Simulation summary

Crystal, Space group, Theory, Volume [Å³/atom], observed
Mg6In8Ga, R-3, r2SCAN, 24.6, -
monoclinic MgAg8Ga4, C2/m, r2SCAN, 17.0, -
monoclinic Ca2Cu3Si2, C2/m, r2SCAN, 17.7, -
tetragonal PdPt4Cu, P4/mmm, r2SCAN, 14.6, -
Y2GeS5, P21/c, r2SCAN, 21.5, -
orthorhombic CsMgNpF6, Imma, r2SCAN, 17.0, -
triclinic C21H13NOS2, P-1, r2SCAN+rVV10, 10.2, -
monoclinic PbCr5Se8, C2/m, r2SCAN, 21.9, -
monoclinic Rb2U3WO12, C2/m, r2SCAN+U, 18.4, -
monoclinic PSe2, C2/m, r2SCAN+rVV10, 23.6, -
Zr3CoRh2, Cmmm, r2SCAN, 17.3, -
orthorhombic palladium sesquioxide, Cmmm, r2SCAN, 11.4, -
tetragonal Y2Pt3GaGe4, P-4m2, r2SCAN, 18.4, -
orthorhombic CrFe2Ir3, Cmmm, r2SCAN, 13.4, -
cubic Ba2AlUS6, Fm-3m, r2SCAN, 24.5, -
orthorhombic Tm2Cu2O5, Pna21, r2SCAN, 12.5, volume 12.75 Å³/atom (diffraction)
tetragonal CaCoF4, I4/mcm, r2SCAN+U, 12.3, -
orthorhombic Cu2At3, Imm2, r2SCAN+rVV10, 32.5, -
orthorhombic TiAsS, Immm, r2SCAN, 16.8, -
cubic MnCoCuGa, F-43m, r2SCAN, 12.6, -
SrGa2UCl8, P2/m, r2SCAN+rVV10, 30.8, -
Zr2NbBi, P4/mmm, r2SCAN, 22.0, -
monoclinic fluorosulfonyl azide, Cc, r2SCAN+rVV10, 13.6, -
monoclinic Pd5RhSe12, C2/m, r2SCAN+rVV10, 20.7, -